formula & symmetry & expt. & method & volume [Å3/atom] \\
\hline
orthorhombic Mg$_2$CoO$_3$ & Immm, orthorhombic & - & r2SCAN+U & 9.4 \\
tetragonal KOH & I4/m, tetragonal & KOH (P21/c): volume = 14.04 Å³/atom (diffraction) & PBE & 13.7 \\
monoclinic RuVO$_4$ & Cc, monoclinic & - & r²SCAN & 10.3 \\
tetragonal TlS & I4/mcm, tetragonal & volume = 25.76 Å³/atom (diffraction) & HSEsol & 25.5 \\
orthorhombic RaTiS$_3$ & C222$_1$, orthorhombic & - & r2SCAN+rVV10 & 23.8 \\
orthorhombic CoSbS & Pbca, orthorhombic & volume = 16.90 Å³/atom (diffraction) & r²SCAN & 16.8 \\
KLiMgTe2 & P3m1 & - & r²SCAN & 31.6 \\
rhombohedral Ba$_3$V$_2$O$_8$ & R-3m, rhombohedral & volume = 15.70 Å³/atom (diffraction) & r2SCAN+U & 15.9 \\
tetragonal CsGaI$_4$ & P4$_2$/nmc, tetragonal & - & rev-vdW-DF2 & 50.1 \\
SrCrF6 & C2/m & SrCrF6 (R-3m): volume = 12.52 Å³/atom (diffraction) & r2SCAN+U & 12.5 \\
monoclinic NaRuO$_2$ & C2/m, monoclinic & NaRuO2 (R-3m): volume = 10.84 Å³/atom (diffraction) & r²SCAN & 10.7 \\
rhombohedral Zr$_2$Pd$_2$GaSb & R3m, rhombohedral & - & r²SCAN & 20.5 \\
monoclinic Li$_3$Co$_2$Fe$_2$O$_8$ & C2/m, monoclinic & - & r2SCAN+U & 8.8 \\
cubic perovskite CsCaBr$_3$ & Pm-3m, cubic & - & r2SCAN+rVV10 & 36.2 \\
Nb3RuOs2Ge3 & Ima2 & - & r²SCAN & 15.5 \\
SrPb3 & R-3m & SrPb3 (P4/mmm): volume = 30.84 Å³/atom (diffraction) & r²SCAN & 31.9 \\
hexagonal NiAlO$_2$ & P6$_3$/mmc, hexagonal & - & r²SCAN & 9.7 \\
ZrGeTe4 & Cmc21 & volume = 29.04 Å³/atom (150 K, diffraction) & r²SCAN & 31.4 \\
NpMnB4 & Cmmm & - & r²SCAN & 9.8 \\
tetragonal CrO(AsO$_4$) & P4/n, tetragonal & - & r2SCAN+U & 12.2 \\
tetragonal V$_2$MnRu$_4$Sn & P4/mmm, tetragonal & - & r²SCAN & 14.3 \\
Li7Sn & R-3m & - & PBE & 18.6 \\
triclinic Pb$_6$C$_{24}$ClF$_{11}$ & P1, triclinic & - & r2SCAN+rVV10 & 13.3 \\
SrAlGeH & P3m1 & - & r2SCANh & 19.4 \\